Simulation summary

orthorhombic ordered Cd0.2Hg0.8S0.2Te0.8 (Imm2) by MACE-MPA-0+D3(BJ) (machine-learned potential) (remark: without LO-TO splitting) => ω_max(Γ) 222 cm^-1
tetragonal ordered Mg0.5Hg0.25Zn0.25Se (P4mm) by vdW-DF-cx (remark: doubtful: it relaxed to a cell whose proportions differ from the given one's by over 8%; without LO-TO splitting) => ω_max(Γ) 239 cm^-1
omega-titanium by GFN1-xTB (tight binding) (remark: without LO-TO splitting) => ω_max(Γ) 279 cm^-1
Cd2MgMoO6 (I4/m) by PET-OMat-S (machine-learned potential) (remark: without LO-TO splitting) => ω_max(Γ) 797 cm^-1
MoSe2 (molybdenum(IV) selenide), two-dimensional crystal, in-plane εxx = εyy = +1% by LAK (remark: without LO-TO splitting) => ω_max(Γ) 345 cm^-1
cubic FeAl (iron monoaluminide) (Pm-3m) by vdW-DF-cx (remark: without LO-TO splitting) => ω_max(Γ) 357 cm^-1
cubic Sn2BiTaO6 (Fm-3m) by MACE-MPA-0 (machine-learned potential) (remark: without LO-TO splitting) => ω_max(Γ) 798 cm^-1
h-boron nitride (P6_3/mmc), (0001) biaxial strain, ε = -2% by GFN1-xTB (tight binding) (remark: without LO-TO splitting) => ω_max(Γ) 1379 cm^-1; vs observed: unstrained BN (hexagonal, P63/mmc): highest zone-centre phonon 1370 cm⁻¹ (Lorentz oscillator parameters from literature infrared data)
rhombohedral AgCuCl2 (R3m), under 3 GPa by PBEsol (remark: without LO-TO splitting) => ω_max(Γ) 307 cm^-1
cubic dirubidium telluride by SevenNet-0 (machine-learned potential) (remark: without LO-TO splitting) => ω_max(Γ) 59 cm^-1
cubic AgIn (Pm-3m) by MACE-MPA-0 (machine-learned potential) (remark: without LO-TO splitting) => ω_max(Γ) 86 cm^-1
tetragonal IrAl2 (P4/mmm) by RPBE (remark: without LO-TO splitting) => ω_max(Γ) 360 cm^-1
trigonal ordered InAs0.5Sb0.5 (P3m1), under 3 GPa by r²SCAN (remark: without LO-TO splitting) => ω_max(Γ) 219 cm^-1
orthorhombic CsO (caesium peroxide) (Immm) by LDA (remark: without LO-TO splitting) => ω_max(Γ) 845 cm^-1; vs observed: highest zone-centre phonon 742 cm⁻¹ (by Raman scattering)
cubic ZnO (zinc monoxide) (F-43m), (111) biaxial strain, ε = -1.5% by r²SCAN (remark: doubtful; without LO-TO splitting) => ω_max(Γ) 414 cm^-1; vs observed: ZnO (P63mc): highest zone-centre phonon 552 cm⁻¹ (the silent B1 mode, at 10 K, by inelastic neutron scattering, on a single crystal)
tetragonal ordered InCl0.5Br0.5 (P4/mmm) by MACE-MPA-0 (machine-learned potential) (remark: without LO-TO splitting) => ω_max(Γ) 105 cm^-1
monoclinic TiNbAl6 (C2/m) by PET-MAD-S 1.6 (machine-learned potential) (remark: without LO-TO splitting) => ω_max(Γ) 349 cm^-1
antifluorite sodium monoxide, (110) biaxial strain, ε = +2.4% by PBEsol (remark: without LO-TO splitting) => ω_max(Γ) 282 cm^-1
cubic Ge5C3 (P-43m) by PBE (remark: without LO-TO splitting) => ω_max(Γ) 583 cm^-1
pyrite-type CdS2, uniaxial strain ∥ [111]: +1% by PBEsol (remark: without LO-TO splitting) => ω_max(Γ) 488 cm^-1
tetragonal ordered Cd0.5Hg0.5S (P-4m2), under +4.5% shear between [110] and [001] by PBEsol (remark: without LO-TO splitting) => ω_max(Γ) 278 cm^-1
rhombohedral ordered Ga0.6Al0.4As0.8P0.2 (R3m) by PET-OMat-S (machine-learned potential) (remark: without LO-TO splitting) => ω_max(Γ) 422 cm^-1
CsCl-type PdLi (Pm-3m) by r²SCAN (remark: without LO-TO splitting) => ω_max(Γ) 383 cm^-1
hcp elemental lithium (P6_3/mmc), (11-20) biaxial strain, ε = +1.2% by PBEsol (remark: without LO-TO splitting) => ω_max(Γ) 309 cm^-1
B2 AuMn (Pm-3m) by r²SCAN (remark: not the ground state; without LO-TO splitting) => ω_max(Γ) 163 cm^-1
HfZrSi2O8 (I-4m2) by PBE (remark: without LO-TO splitting) => ω_max(Γ) 979 cm^-1; vs observed: HfZrSi2O8 (alloy, I41/amd): highest zone-centre phonon 1014 cm⁻¹ (Raman spectroscopy)
HfSn3S7Se (P3m1) by PET-MAD-S 1.6+D3(BJ) (machine-learned potential) (remark: without LO-TO splitting) => ω_max(Γ) 370 cm^-1
orthorhombic WNbO4 (Cmmm), (001) biaxial strain, ε = +1.5% by PET-MAD-S 1.6 (machine-learned potential) (remark: without LO-TO splitting) => ω_max(Γ) 626 cm^-1
hexagonal Cs2YAsSe (P-6m2), uniaxial strain ∥ [11-20]: +1.6% by PET-OMat-S (machine-learned potential) (remark: doubtful: it relaxed to a cell whose proportions differ from the given one's by over 8%; without LO-TO splitting) => ω_max(Γ) 221 cm^-1
tetragonal Pb3ZrTi2O9 (P4mm) by SevenNet-l3i5 (machine-learned potential) (remark: doubtful: it relaxed to a cell whose proportions differ from the given one's by over 8%; without LO-TO splitting) => ω_max(Γ) 895 cm^-1
2H-copper indium oxide (P6_3/mmc) by PBE (remark: without LO-TO splitting) => ω_max(Γ) 678 cm^-1; vs observed: CuInO2 (3-layer polytype, R-3m): highest zone-centre phonon 678 cm⁻¹ (powder, Raman)
tetragonal BaTiO3 (P4mm), at 5 GPa by PET-OMat-S (machine-learned potential) (remark: without LO-TO splitting) => ω_max(Γ) 527 cm^-1; vs observed: BaTiO3 (P4mm) at ambient pressure: highest zone-centre phonon 515 cm⁻¹ (single crystal, Raman)